Calculated properties

PBE+SOC run on ordered Zr₀.₅Ti₀.₅Se₂, two-dimensional crystal, +0.8% equibiaxial in-plane strain finished: calculated band gap = 0.00 eV
GGA-PBEsol run on Li2CdSiTe4 (I-4), +6.75% shear strain between [100] and [001] (remark: doubtful) finished: electron effective mass = 0.60 electron masses
PET-OMat-S (machine-learned potential) run on NdLaAl2Si2 (Imm2) (remark: without LO-TO splitting) finished: highest zone-center phonon = 422 cm⁻¹
HSE06@PBE run on InAl5N6 (P3m1) finished: calculated band gap = 2.62 eV
PET-OMAD-S+D3(BJ) (machine-learned potential) run on ordered Si₀.₅Ge₂.₅N₄ (Pm), biaxially strained by -2% in the (010) plane finished: volume = 11.5 Å³ per atom
LDA run on beta-cristobalite SiO2 (I-42d), +0.5% biaxial strain in the (001) plane finished: volume = 14.9 Å³ per atom; vs experiment: unstrained SiO2 (P3221): volume 12.55 Å³/atom (diffraction)
GGA-PBEsol run on Fe2Co2Ni (C2/m) finished: density of states within about 0.2 eV of the Fermi level = 0.950 states/eV per atom, spin polarisation near the Fermi level = -62.14 %, largest spin moment on one atom = 2.610 μB
LDA run on SnSi2CGe2 (Imm2), +2.4% uniaxial strain along [010] finished: lattice constant a = 3.767 Å, lattice constant b = 11.40 Å, lattice constant c = 5.264 Å, density = 4.882 g/cm³, mean distance to the nearest neighbour = 2.108 Å, shortest distance from C to its first shell of neighbours = 1.886 Å
PBE0 run on tetragonal lead titanate, biaxially strained by -2% in the (110) plane finished: calculated smallest direct gap = 4.567 eV
r²SCAN run on Zn₄SnSiO₈ (I4̄) (remark: doubtful) finished: hole mass (harmonic mean over directions) = 3.196 m_e
RPBE run on NbP (I41md) finished: bulk modulus = 180 GPa; vs experiment: bulk modulus 207 GPa (synchrotron XRD in a diamond anvil cell)
PET-OMat-S (machine-learned potential) run on InGa₃P₂As₂ (Amm2) finished: volume = 23.7 Å³ per atom
PET-MAD-S 1.6 (machine-learned potential) run on Pt₄S₄SeTe₃ (R3m) finished: lowest optical phonon at the zone centre (negative if imaginary) = 71.44 cm⁻¹
GGA-PBEsol run on Sc5GaN6 (C2/m) finished: volume = 10.9 Å³ per atom
GGA-PBE run on Ga2AlP2Sb (P3m1) finished: lowest optical phonon at the zone centre (negative if imaginary) = 54.33 cm⁻¹
HSE06@PBE run on ordered Ge₀.₅Si₂.₅N₄ (R3̄m) finished: calculated band gap = 3.75 eV